alpha-SnO, 2D slab, 3 layers
functional: RPBE
ionization potential: 4.22 eV
lab value: SnO (P4/nmm): ionisation energy = 4.65 eV (film, p-type, measured in air, photoelectron spectroscopy in air)

monoclinic ordered TiSi0.5Ge0.5 (space group #12)
functional: PET-MAD-S 1.6 (machine-learned potential)
remark: without LO-TO splitting
top zone-centre optical mode: 366 cm⁻¹

cubic Ti2VPt (space group #225), Ag replacing Pt (Ag_Pt), 1 in 8
functional: PBEsol
substitution energy E_sub: 2.86 eV

LiCu2Sn (space group P63/mmc), (10-10) surface, 7.3 Å film
functional: LDA
mean nearest-neighbor separation: 2.430 angstrom
slab thickness between the outermost nuclei: 6.061 angstrom
shortest interatomic contact: 2.377 angstrom

orthorhombic PdNiSi2 (space group #31)
functional: PBE
mean atomic volume: 13.7 A^3/atom

Fe2Si (space group P-3m1), (10-10) surface, 6.7 Å film
functional: PBEsol
electron work function: 4.70 eV

tetragonal Ru3Ga (space group #139), (100) facet, 3.7 Å film
functional: PBEsol
electron work function: 4.76 eV

rutile WO2 (space group #136)
functional: PBE
mean atomic volume: 11.3 A^3/atom
lab value: WO2 (P21/c): volume = 11.09 Å³/atom (diffraction)

VNbO4 (space group Cmmm)
functional: PBE
mean atomic volume: 11.1 A^3/atom

hexagonal BN (space group #187), 2D slab, 3 layers
functional: HSE06@PBE
theoretical band gap: 5.72 eV
lab value: BN (P-6m2): optical gap = 5.83 eV (film, 1 layer, UV-vis absorption)

trigonal CuFeOSe (space group #156)
functional: r2SCAN
remark: not the ground state; doubtful: it includes the strain energy of another functional's geometry
enthalpy of formation: -0.58 eV atom⁻¹

MnP-type NiSi (space group #62), (100) facet, 5.1 Å film
functional: PBE
remark: doubtful: it includes the strain energy of another functional's geometry
surface energy σ: 2.19 J/m²

VF2 (space group P42/mnm), neutral H interstitial, 24-atom cell
functional: PBE
net spin magnetic moment per cell: 23 Bohr magnetons

Rb4PCl (space group Pmn21), (100) surface, 10.7 Å film
functional: PBEsol
electron affinity: 1.91 eV

L12 ZrIr3 (space group Pm-3m), (111) surface, 6.9 Å film
functional: BLYP
remark: doubtful: it includes the strain energy of another functional's geometry
surface energy σ: 2.00 J/m²

Ba2TiSnO6 (space group Fm-3m)
functional: LDA
enthalpy of formation: -3.07 eV atom⁻¹

monoclinic Si2GeO6 (space group #5), neutral O interstitial (O_i), 36-atom cell, from the pure elements
functional: RPBE
remark: doubtful: it includes the strain energy of another functional's geometry
defect formation energy: 2.25 eV

rhombohedral Mg2NiZnSn2 (space group #160), (11-20) facet, 4.4 Å film
functional: LDA
density of states within about 0.2 eV of the Fermi energy: 0.630 states/eV per atom

tetragonal K2Zn6O7 (space group #136)
functional: r2SCAN
mean atomic volume: 13.0 A^3/atom
lab value: K2Zn6O7 (P42nm): volume = 13.20 Å³/atom (diffraction)

hexagonal TaW2N3 (space group #187), neutral vacant N site (Vac_N) (next to 3 Ta and 3 W), 24-atom cell, from the pure elements
functional: r2SCAN
remark: doubtful: it includes the strain energy of another functional's geometry
defect formation energy: 1.78 eV

hexagonal YAuSn (space group #186), (10-10) facet, 16.3 Å film
functional: PBE
theoretical band gap: 0.00 eV

Y2ScInN4 (space group I-4m2)
functional: r2SCAN
remark: without LO-TO splitting
top zone-centre optical mode: 484 cm⁻¹

chalcopyrite AgAlS2
functional: PBE
ρ: 3.820 g/cm³
mean nearest-neighbor separation: 2.351 angstrom
lattice parameter a: 5.740 angstrom
c: 10.50 angstrom
average bond length from Ag to its 4 closest atoms: 2.573 angstrom
lab value: density = 3.94 g/cm³ (chalcopyrite), a = 5.707, c = 10.28 Å (chalcopyrite, 298 K)

cubic AlAg3 (space group #221), neutral vacant Al site (Vac_Al), 32-atom cell
functional: PBE+D3(BJ)
remark: doubtful
density of states within about 0.4 eV of the Fermi energy: 0.295 states/eV per atom